Computed values

Calculations on NaCuMnSe2 (space group Cm) with HSE06 yield a theoretical widest gap in the density of states around E_F of 1.747 eV, a theoretical energy gap between occupied and unoccupied states of 1.747 eV and a maximum local spin moment of 4.398 μB. Calculations on a two-dimensional structure of CaSb2F12 with HISS yield a theoretical widest gap in the density of states around E_F of 8.755 eV and a theoretical energy gap between occupied and unoccupied states of 8.755 eV. With AM05, we obtain for Ba3ZnN2O (space group P4/mmm) a theoretical widest gap in the density of states around E_F of 0.380 eV and a theoretical energy gap between occupied and unoccupied states of 0.380 eV. With DD-RSH-CAM, we obtain for Ca replacing Ba (Ca_Ba) in BaGd2PdO5 (space group P4/mbm) (on 1 of 4 sublattice sites) a theoretical widest gap in the density of states around E_F of 5.189 eV, a theoretical energy gap between occupied and unoccupied states of 5.189 eV, a net spin magnetic moment per cell of 56 μB and a maximum local spin moment of 6.975 μB. Calculations on a neutral missing S atom (v_S) (site 1 of 3) in a sheet of ordered HfS1.5Te0.5 (36 atoms/cell) with optB88-vdW yield a theoretical widest gap in the density of states around E_F of 0.400 eV and a theoretical energy gap between occupied and unoccupied states of 0.000 eV. With DD-RSH-CAM, we obtain for Fr2ScInBr6 (space group Fm-3m) a theoretical widest gap in the density of states around E_F of 4.669 eV and a theoretical energy gap between occupied and unoccupied states of 4.669 eV. Calculations on MgV2ZrO6 (space group R3) with r2SCAN yield a theoretical widest gap in the density of states around E_F of 0.280 eV and a theoretical energy gap between occupied and unoccupied states of 0.000 eV. With r2SCAN+D3(BJ)-ATM, we obtain for a neutral missing N atom (v_N) (site 2 of 8) in Zn3In2Ge3N8 (space group Pm) (32 atoms/cell) (remark: doubtful) a theoretical widest gap in the density of states around E_F of 0.252 eV. Calculations on Pb replacing Ag (Pb_Ag) (3-fold site) in Ag4TeO4S (space group P213) (on 1 of 16 sublattice sites) with HSE06 yield a theoretical widest gap in the density of states around E_F of 1.557 eV and a theoretical energy gap between occupied and unoccupied states of 0.000 eV. With HSE06, we obtain for Ge replacing Ga (Ge_Ga) (site 2 of 2) in Ga3B4P7 (space group I-4m2) (Ge doping level: 6.67%) a theoretical widest gap in the density of states around E_F of 0.919 eV and a theoretical energy gap between occupied and unoccupied states of 0.000 eV. With HSE06, we obtain for Ag2CdSiSeTe3 (space group Cm) a theoretical widest gap in the density of states around E_F of 1.082 eV and a theoretical energy gap between occupied and unoccupied states of 1.082 eV. With HSE06@PBE, we obtain for monoclinic Rb2MoO4 a theoretical widest gap in the density of states around E_F of 6.223 eV and a theoretical energy gap between occupied and unoccupied states of 6.223 eV. Calculations on S substituting for Cl (site 2 of 3) in RbCl3 (space group P-1) (1 in 18) with r2SCAN yield a theoretical widest gap in the density of states around E_F of 1.146 eV and a theoretical energy gap between occupied and unoccupied states of 1.146 eV. Calculations on a neutral missing Sb atom (v_Sb) (6-fold site) in MnSb4Se7 (space group C2/m) (36 atoms/cell) with HSE06 (remark: not the ground state; doubtful: the moment doesn't fit the electron count, so bands are partly filled on this k-mesh) yield a theoretical widest gap in the density of states around E_F of 0.883 eV, a theoretical energy gap between occupied and unoccupied states of 0.000 eV, a net spin magnetic moment per cell of 12.5 μB and a maximum local spin moment of 4.382 μB. With B3LYP, we obtain for Cd replacing Zn (Cd_Zn) in Mg2ZnS3 (space group Cc) (on 1 of 6 sublattice sites) a theoretical widest gap in the density of states around E_F of 4.358 eV and a theoretical energy gap between occupied and unoccupied states of 4.358 eV. With DD-PBE0, we obtain for ordered Rb0.5K0.5TlCl2 (space group P2/m) a theoretical widest gap in the density of states around E_F of 5.905 eV and a theoretical energy gap between occupied and unoccupied states of 5.905 eV. Calculations on Rh substituting for Ru in NaSr3RuO6 (space group R-3c) (1 in 4) with HSE06 (remark: not the ground state; doubtful) yield a theoretical widest gap in the density of states around E_F of 1.353 eV. Experiment gives undoped Li3PO4 (Pnma) an optical gap of 8.16 eV (single crystal, 293 K, optical absorption edge at K = 100 cm-1). With HSE06, we obtain for N replacing O (N_O) (site 3 of 3) in β-Li3PO4 (space group Pmn21) (on 1 of 16 sublattice sites) a theoretical widest gap in the density of states around E_F of 4.000 eV, a theoretical energy gap between occupied and unoccupied states of 2.730 eV, a net spin magnetic moment per cell of 1 μB and a maximum local spin moment of 0.562 μB. Calculations on a neutral Sn-on-S antisite (site 4 of 6) in Mo2SnS6 (space group P3m1) (36-atom cell) with HISS yield a theoretical widest gap in the density of states around E_F of 0.256 eV and a theoretical energy gap between occupied and unoccupied states of 0.256 eV. Calculations on Rb2NaTlF6 (space group Fm-3m) with evGW0@r2SCAN yield a theoretical widest gap in the density of states around E_F of 7.805 eV and a theoretical energy gap between occupied and unoccupied states of 7.805 eV. With HSE06, we obtain for Sb replacing Pb (Sb_Pb) in a sheet of CaPb2O2Cl2 (on 1 of 10 sublattice sites) a theoretical widest gap in the density of states around E_F of 2.293 eV, a theoretical energy gap between occupied and unoccupied states of 1.661 eV and a net spin magnetic moment per cell of 1 μB. With SOGGA11, we obtain for Ga replacing B (Ga_B) in YbBO3 (space group R-3c) (on 1 of 8 sublattice sites) (remark: 4f levels left out) a theoretical widest gap in the density of states around E_F of 5.009 eV and a theoretical energy gap between occupied and unoccupied states of 5.009 eV. Calculations on Ga replacing Zn (Ga_Zn) (site 4 of 5) in ordered Mg0.125Hg0.25Zn0.625S (space group P3m1) (on 1 of 15 sublattice sites) with HSE06 (remark: doubtful: the k-mesh, or the interpolation on it, may be too coarse) yield a theoretical widest gap in the density of states around E_F of 1.216 eV. Calculations on a neutral In vacancy (site 2 of 5) in In5Ga2P4As3 (space group Cm) (42-atom cell) with HSE06 yield a theoretical widest gap in the density of states around E_F of 0.773 eV and a theoretical energy gap between occupied and unoccupied states of 0.000 eV.